Q: What does DFT-LDA give for CrSe2 in P-3m1 (remark: doubtful: it includes the strain energy of another functional's geometry)?
A: The formation energy from the elements is -0.4 eV/atom.

Experimentally, Ru (P63/mmc) at ambient pressure has a volume of 13.55 Å³/atom (diffraction).
Task: estimate the GFN1-xTB (tight binding) result for hcp Ru in P63/mmc (at 8 GPa).
Answer: V/N 14 Å³ per atom

Task: estimate the rev-vdW-DF2 result for H12CuSiN2O6 in #2 (remark: doubtful).
Answer: electron effective mass m* 3.72 m0

Measurements on SnO2 (Pbcn) find a band gap of 3.74 eV (film, optical transmission).
Q: What does mBJ give for alpha-PbO2-type SnO2 in Pbcn (-2.25% uniaxial strain along [100])?
A: The theoretical Eg is 3.0 eV.

Q: What does DFT (PBE) give for LuNbSe4 in #187 ((0001) biaxial strain, ε = +1%)?
A: The theoretical Eg is 0.0 eV.

Q: What does DFT (PBEsol) give for Pb3CdSeTe3 in #47 (uniaxial strain ∥ [010]: -3.6%, transverse dimensions constant)?
A: The mean nearest-neighbor separation is 3.027 Å, the shortest Pb–X distance (X in the first shell) is 3.039 Å and the longest Pb–X distance (X = first-shell neighbor) is 3.222 Å.

Q: What does MACE-MPA-0 (machine-learned potential) give for Pt4Pd in #12 ((001) biaxial strain, ε = -0.5%)?
A: The strain energy Es is 0.564 meV/atom and the mean in-plane stress σ∥ (positive = tensile) is -1.147 GPa.

Q: What does DFT (PBEsol) give for ordered Sc0.5Ga0.5N in #166 (under uniaxial strain of +1.5% in the [11-20] direction) (remark: doubtful)?
A: The electron effective mass m* is 0.49 m0.

Q: What does r2SCAN meta-GGA give for γ′-TiCo3 (remark: doubtful)?
A: The electronic density of states near the Fermi level (within about 0.2 eV) is 0.784 states/eV per atom, the avg. Fermi velocity vF is 2.956 10⁵ m/s, the spin polarization near the Fermi level is -91.04 % and the maximum local spin moment is 1.339 μB.

Q: What does DFT (PBEsol) give for ordered Si0.5Sn0.5 in #160 ((0001) biaxial strain, ε = -0.5%)?
A: The ε⊥ (normal to the (0001) plane) is 0.269 %.

Task: estimate the rev-vdW-DF2 result for YAlN2 in R-3m.
Answer: lowest zone-center optical phonon frequency (negative if imaginary) 159.0 1/cm

Q: What does DFT (PBEsol) give for Mg3PAs in #25 (remark: doubtful)?
A: The low-frequency dielectric constant is 13.

Q: What does DFT (PBE) give for tetragonal BaTiO3 in P4mm?
A: The lowest zone-center optical phonon frequency (negative if imaginary) is -130.5 1/cm.

Experiment gives InN (Fm-3m) a bulk modulus of 170 GPa.
Q: What does MACE-MPA-0 (machine-learned potential) give for rock salt indium nitride in #225?
A: The bulk elastic modulus is 171 GPa.

Task: estimate the r2SCAN meta-GGA result for HgZn5Se6 in #6 ((001) biaxial strain, ε = -1%).
Answer: hole effective mass mh* harmonically averaged over directions 0.281 m0, strain energy Es 1.921 meV/atom and mean in-plane stress σ∥ (positive = tensile) -1.237 GPa

Q: What does GFN1-xTB (tight binding) give for GeSi3 in Cm?
A: The V/N is 23 Å³ per atom.

Task: estimate the MS2 result for Cd3SeTe2 in P3m1.
Answer: V/N 32 Å³ per atom

Q: What does GFN1-xTB (tight binding) give for Mo4S4Se3Te in P3m1 (remark: doubtful: it relaxed to a cell whose proportions differ from the given one's by over 8%)?
A: The hole effective mass mh* harmonically averaged over directions is 0.979 m0, the Voigt–Reuss–Hill shear modulus is 27.65 GPa, the VRH Young's modulus is 70.52 GPa, the elastic constant C11 is 141.5 GPa and the elastic constant C12 is 25.94 GPa.

Q: What does DFT (PBE) give for copper diphosphide (CuP2) in #14 (+2.25% [010]/[001] shear strain) (remark: doubtful)?
A: The electron effective mass m* is 0.38 m0.

Task: estimate the DFT (PBE) result for manganite (HMnO2) (+0.75% [100]/[010] shear strain).
Answer: maximum local spin moment 3.803 μB

Q: What does PBE+D3 give for PbSiBi2 in #160 (remark: doubtful: it includes the strain energy of another functional's geometry)?
A: The formation energy from the elements is 0.4 eV/atom.

Task: estimate the r2SCAN+rVV10 result for BeAu2SiC2 in #187.
Answer: electronic density of states near the Fermi level (within about 0.2 eV) 0.349 states/eV per atom

Task: estimate the DFT (PBEsol) result for wurtzite magnesium telluride in #186 ((10-10) biaxial strain, ε = +1.5%).
Answer: strain energy Es 2.305 meV/atom and mean in-plane stress σ∥ (positive = tensile) 0.751 GPa

When CdTe (P63mc) is measured, the band gap is 1.47 eV (film, UV-Vis absorption).
Task: estimate the r2SCAN meta-GGA result for wurtzite CdTe in P63mc.
Answer: theoretical Eg 1.2 eV